formula & space group & system & expt. & functional & calculated bandgap energy [eV] \\
\hline
La2MgZnN & P4/mmm & at 1.5 GPa & - & HISS & 0.0 \\
BeZn₂STe₂ & P6₃mc, #186 & - & - & HSE06 & 1.5 \\
disodium diselenide & C2/m, #12 & - & - & LC-ωPBE & 6.8 \\
W₂MoPt & Pmmm, #47 & - & - & PBEsol+DMFT & 0.0 \\
ZrSiC₂ & P6₃mc, #186 & - & - & GLLB-SC & 1.7 \\
CoSi2 & I4/mcm & - & - & OFR2 & 0.0 \\
sodium indium double tungstate & P3̄m1, #164 & - & - & evGW0@r2SCAN & 6.9 \\
ordered Si₀.₅Ge₀.₅ & R3̄m, #166 & biaxial ε∥ = +1.5%, (0001) plane & Si0.5Ge0.5 (alloy, amorphous): optical gap 1.43 eV (film, hydrogenated a-Si,Ge:H, about 50 at.% Ge, magnetron sputtered, Tauc plot) & B1WC & 1.0 \\
skippenite (Bi₂Se₂Te) & - & biaxial ε∥ = +1.5%, (0001) plane & unstrained Bi2Se2Te (alloy, R-3m): band gap 0.25 eV (ARPES at 10-80 K) & mBJ & 1.0 \\
Sr₂PdPtAs₂ & Pc, #7 & - & - & WC & 0.0 \\
Si₂Sn & P4/nmm, #129 & - & - & HSE06 & 0.0 \\
AlSiP & P3m1 & -3% biaxial strain in the (0001) plane & - & B3LYP & 2.1 \\
BaLaAuS₃ & Cmcm, #63 & - & - & HSE06 & 2.5 \\
BePbSn₂Te₄ & P2/m, #10 & - & - & HSE06 & 0.0 \\
SrCaAl₂Si₂O₈F₂ & C2, #5 & biaxial ε∥ = -2.25%, (010) plane & - & PBEsol & 5.4 \\
La₂PdSi & Amm2, #38 & - & - & PBEsol & 0.0 \\
AuH4WNS4 & I-4 & on the lattice of AgH4WNS4 & - & DD-PBE0+SOC & 2.4 \\
Li2NaTa3O9 & P-3m1 & - & - & HSE06 & 3.7 \\
BeZn₂S₂Se & P3m1, #156 & - & - & HSEsol & 3.0 \\
Y₂HfNiCu₂Al₃ & Amm2, #38 & - & - & HSE12s & 0.0 \\
Li2CsI3 & P-4m2 & at 4 GPa & - & BEEF-vdW & 4.2 \\
LaZnAl & Imm2 & +2% biaxial strain in the (001) plane, other dimensions held & - & HSE06 & 0.0 \\
Ga3Bi3Te4Se2 & P-1 & - & - & HSE06 & 0.3 \\
CsCl-type PdAl & - & - & - & sX-LDA & 0.0 \\
CsAgMgTe₂ & I4̄m2, #119 & cell parameters taken from CsAgCdTe₂ & - & HSEsol & 2.3 \\
SrCaAuSb & F-43m & +0.75% uniaxial strain along [100] & - & evGW0@r2SCAN & 0.8 \\
yttrium sesquisulfide & Fddd, #70 & - & Y2S3 (monoclinic, P21/m): band gap 2.58 eV & HISS & 3.1 \\
InAl₃N₂As₂ & P3m1, #156 & +1.2% shear, axes [11̄00] and [112̄0] & - & r2SCAN & 0.0 \\
GeSO & Cm & - & - & BEEF-vdW & 1.1 \\
Mg₄ClF₇ & Pm, #6 & - & - & r2SCAN+D3(BJ) & 5.1 \\
Cd3FeCu2O6 & C2/m & - & - & LDA+SOC & 0.0 \\
M-type lutetium orthotantalate & - & biaxial ε∥ = -0.8%, (001) plane & - & r2SCAN & 4.6 \\